Calculated properties

At the r2SCAN level, hexagonal ordered Si0.5Ge0.5 in P63/mmc shows a density of states within about 0.2 eV of the Fermi energy of 0.336 states/eV per atom, a ⟨vF⟩ of 11.83 10⁵ m/s and an energy relative to the P3m1 phase of 446.5 meV/atom.

According to PBEsol, CoCu2In in P2/m (on the lattice of CoCu2Al) has a density of states within about 0.2 eV of the Fermi energy of 0.570 states/eV per atom, a ⟨vF⟩ of 3.937 10⁵ m/s and a largest local spin magnetic moment μ_spin of 0.000 μ_B.

At the vdW-DF-cx level, MnP-type PtGe in Pnma shows a density of states within about 0.2 eV of the Fermi energy of 0.250 states/eV per atom.

At the PW91 level, CdMg in P-6m2 (on the lattice of CdZn) shows a density of states within about 0.2 eV of the Fermi energy of 0.285 states/eV per atom and a ⟨vF⟩ of 11.97 10⁵ m/s.

According to RPBE, HfNiGe in P4/nmm (on the lattice of PdNiGe) has a density of states within about 0.2 eV of the Fermi energy of 0.433 states/eV per atom.

According to PBEsol, cubic BaTaO3 in Pm-3m (-3% (001) biaxial strain) has a density of states within about 0.2 eV of the Fermi energy of 0.217 states/eV per atom, an energy difference ΔE with respect to the unstrained lattice of 37.21 meV/atom and a mean biaxial stress (tension positive) of -15.36 GPa.

According to PBEsol, monoclinic NbMo3Si3Ge in Pm has a density of states within about 0.2 eV of the Fermi energy of 0.476 states/eV per atom.

At the LDA level, Hf4Zr3Mn in Pmm2 shows a density of states within about 0.2 eV of the Fermi energy of 1.064 states/eV per atom, a spin polarisation near the Fermi level of 4.86 % and a largest local spin magnetic moment μ_spin of 3.086 μ_B.

At the rSCAN level, LaCdGa in P-6m2 shows a density of states within about 0.2 eV of the Fermi energy of 0.765 states/eV per atom and a ⟨vF⟩ of 4.018 10⁵ m/s.

In the lab, Pt3Sn (Pm-3m) at ambient pressure shows a melting point of 1406 °C (approximate, congruent, thermal analysis). According to r2SCAN, L12 Pt3Sn in Pm-3m (at 4 GPa) has a density of states within about 0.2 eV of the Fermi energy of 0.278 states/eV per atom, a ⟨vF⟩ of 3.313 10⁵ m/s and a melting temperature Tm of 1487 K.

At the PBE+SOC level, AlB2-type HfB2 (at 16 gigapascals) shows a density of states within about 0.2 eV of the Fermi energy of 0.095 states/eV per atom.

At the LAK level, tetragonal Co2PdPtCu4 in P4mm (at 15 gigapascals) shows a density of states within about 0.2 eV of the Fermi energy of 0.474 states/eV per atom, a spin polarisation near the Fermi level of -40.29 % and a largest local spin magnetic moment μ_spin of 2.049 μ_B.

At the PBEsol level, rhombohedral ordered Hf0.4Zr0.4Ti0.2N in R-3m shows a density of states within about 0.2 eV of the Fermi energy of 0.364 states/eV per atom.

At the PBE level, monoclinic Pt2PdNiSi4 in Pm (at 8 gigapascals) shows a density of states within about 0.2 eV of the Fermi energy of 0.267 states/eV per atom.

At the vdW-DF2 level, tetragonal Pb2NiN2 in I4/mmm (at 12 gigapascals) shows a density of states within about 0.2 eV of the Fermi energy of 0.757 states/eV per atom.

According to PBEsol, monoclinic Ag3Cu3Sn2 in Pm (under +4.5% shear between [010] and [100]) has a density of states within about 0.2 eV of the Fermi energy of 0.288 states/eV per atom, an energy difference ΔE with respect to the unstrained lattice of 4.075 meV/atom and a τ of 1.781 GPa.

In experiments on NiCo (alloy, Fm-3m), the ordered moment is 1.8 μB (for Co, neutron diffuse scattering). According to PBEsol, L10 NiCo has a density of states within about 0.2 eV of the Fermi energy of 1.108 states/eV per atom, a ⟨vF⟩ of 3.353 10⁵ m/s, a spin polarisation near the Fermi level of -73.33 % and a largest local spin magnetic moment μ_spin of 1.651 μ_B.

According to LAK, trigonal GaBNSb in P3m1 has a density of states within about 0.2 eV of the Fermi energy of 0.094 states/eV per atom.

At the PBE level, a sheet of IrAsI (+1.5% biaxial strain in its plane) shows a density of states within about 0.2 eV of the Fermi energy of 0.804 states/eV per atom.

At the PBEsol level, rhombohedral Cd2AsF in R-3m (at 10 gigapascals) shows a density of states within about 0.2 eV of the Fermi energy of 0.061 states/eV per atom.

Experiment gives Co0.75Mn0.25 (alloy, Fm-3m) an ordered moment of 0.6 μB (for Co, average moment). At the PBE level, rhombohedral MnCo3 in R-3m shows a density of states within about 0.2 eV of the Fermi energy of 1.096 states/eV per atom, a ⟨vF⟩ of 2.929 10⁵ m/s, a spin polarisation near the Fermi level of -43.27 % and a largest local spin magnetic moment μ_spin of 2.720 μ_B.

At the PBE level, monoclinic K2FeCoSe4 in C2 (+2.4% (001) biaxial strain, out-of-plane dimension fixed) shows a density of states within about 0.2 eV of the Fermi energy of 0.495 states/eV per atom, a spin polarisation near the Fermi level of 83.38 %, a largest local spin magnetic moment μ_spin of 2.804 μ_B, an energy difference ΔE with respect to the unstrained lattice of 2.952 meV/atom and a mean biaxial stress (tension positive) of 0.727 GPa.

At the PBE level, orthorhombic PtSi (uniaxial ε_[100] = +3%, ε⊥ = 0) shows a density of states within about 0.2 eV of the Fermi energy of 0.265 states/eV per atom, an energy difference ΔE with respect to the unstrained lattice of 10.12 meV/atom and a uniaxial stress σ (positive in tension) of 6.702 GPa.

Experiment gives SrRuO3 (perovskite, Pnma) an ordered moment of 1.4 μB (for Ru, neutron diffraction). At the MS2 level, cubic SrRuO3 in Pm-3m shows a density of states within about 0.2 eV of the Fermi energy of 0.235 states/eV per atom, a spin polarisation near the Fermi level of -73.24 % and a largest local spin magnetic moment μ_spin of 1.364 μ_B.

At the PBE level, tetragonal Lu6ZnInC2 in P4/mmm shows a density of states within about 0.2 eV of the Fermi energy of 0.672 states/eV per atom.

At the PBEsol level, cubic AsTe in Fm-3m (+1% (111) biaxial strain, out-of-plane dimension fixed) (remark: doubtful) shows a density of states within about 0.2 eV of the Fermi energy of 0.550 states/eV per atom and a ⟨vF⟩ of 14.62 10⁵ m/s.

According to PBEsol, hexagonal LiAgB2 in P-6m2 (at 6 gigapascals) has a density of states within about 0.2 eV of the Fermi energy of 0.147 states/eV per atom.

According to PBEsol, rock-salt TiN in Fm-3m (under uniaxial strain of +1% in the [111] direction) has a density of states within about 0.2 eV of the Fermi energy of 0.403 states/eV per atom, a ⟨vF⟩ of 7.320 10⁵ m/s, an energy difference ΔE with respect to the unstrained lattice of 1.223 meV/atom and a uniaxial stress σ (positive in tension) of 4.162 GPa.

According to PBE+SOC, tetragonal TiSeN2S in I-4m2 has a density of states within about 0.2 eV of the Fermi energy of 0.611 states/eV per atom.

According to PBE+D3, Ag6ZnSn in Pmm2 has a density of states within about 0.2 eV of the Fermi energy of 0.331 states/eV per atom.

At the PBE level, tetragonal Na2Ti2Sb2O in I4/mmm shows a density of states within about 0.2 eV of the Fermi energy of 0.547 states/eV per atom, a spin polarisation near the Fermi level of -12.38 % and a largest local spin magnetic moment μ_spin of 0.148 μ_B.

At the r2SCAN level, PtNi3Ge2Si2 in Pm (+3% uniaxial strain along [001], other dimensions held) shows a density of states within about 0.2 eV of the Fermi energy of 0.314 states/eV per atom.